* rorisite (CaFCl) (space group No. 129), Se_Cl, (001)-oriented, in-plane biaxial strain of +1.2%, 1 of 8 sites doped: LDA net spin moment of the cell 1 μB, largest spin moment on one atom 0.716 μB
* intermetallic Hf6Fe5Ni (space group No. 71), neutral Hf_Fe (site 2 of 3), 24 atoms per supercell: PBEsol density of states within about 0.4 eV of the Fermi level 0.864 states/eV per atom
* Ag2SbS3 (space group Imm2), (010) surface, 11.8 Å film: r2SCAN+SOC (remark: doubtful: the cells may differ in a second way, such as a distortion that only some of them made, so their differences needn't come from the stated change) surface energy 0.27 J/m²
* GaSiTe4 (space group No. 82), Ge_Ga, 1-in-8 replacement: MS-PBEl density of states within about 0.4 eV of the Fermi level 0.602 states/eV per atom
* K2TiSnO6 (space group P4mm), Pb substituting for Sn, 1 in 4: r2SCAN lattice constant a 3.743 Å, lattice constant c 11.40 Å, mean distance from the doped site to its 5 nearest neighbours 2.119 Å, change in volume per atom 1.138 %
* lithium scandium thallium fluoride (LiScTl2F6) (space group No. 225), neutral Va_Sc, 40-atom supercell, elemental reference states: r2SCAN formation energy 13.24 eV
* cesium gold telluride (CsAuTe) (space group No. 51), neutral Au_Cs, 24 atoms per supercell: GW (G₀W₀@r2SCAN) calculated widest gap near the Fermi level 2.418 eV, calculated gap between filled and empty levels 2.418 eV
* V5Sb4 (space group I4/m), (110) surface, 6.9 Å film: HSE06 work function 4.50 eV
* intermetallic RhAuIn4, film with its surfaces parallel to the (101) planes, ~7 Å thick ({111} of the parent cubic lattice), outermost In replaced by Al: HISS+SOC calculated band gap 0.00 eV
* intermetallic Ba2SrZn2Ga2(11-20) (space group No. 166), d_slab = 9.0 Å: optB88-vdW calculated band gap 0.00 eV
* intermetallic Sc3PdPt2Sn3 (space group No. 189): MS2 density of states within about 0.4 eV of the Fermi level 0.341 states/eV per atom
* intermetallic BaIr2PdGa4 (space group No. 166): PBEsol volume 18.6 Å³ per atom
* Ga2PAs (space group P1), neutral As-on-P antisite (site 2 of 4), 32-atom cell: TASK calculated widest gap near the Fermi level 2.119 eV, calculated gap between filled and empty levels 2.119 eV [expt.: undoped Ga2PAs (alloy, F-43m): band gap = 2.0 eV (300 K)]
* ruthenium nickel boride (Ru2NiB2) (space group No. 127), Al_Ni, 1-in-8 replacement: HSE06 (remark: doubtful: it includes the strain energy of another functional's geometry) substitution energy -0.81 eV
* intermetallic Ba3Pd4Au4 (space group No. 121), neutral Va_Pd, 33 atoms per supercell: PBEsol (remark: doubtful: the average over energy may be far from the value at the Fermi level itself, and can even change the other way) density of states within about 0.4 eV of the Fermi level 0.251 states/eV per atom
* yttrium scandium indium nitride (YSc6InN8) (space group No. 160), neutral In_Sc (site 3 of 6), 48 atoms per supercell: r2SCAN+D3(BJ)-ATM calculated widest gap near the Fermi level 0.848 eV, calculated gap between filled and empty levels 0.848 eV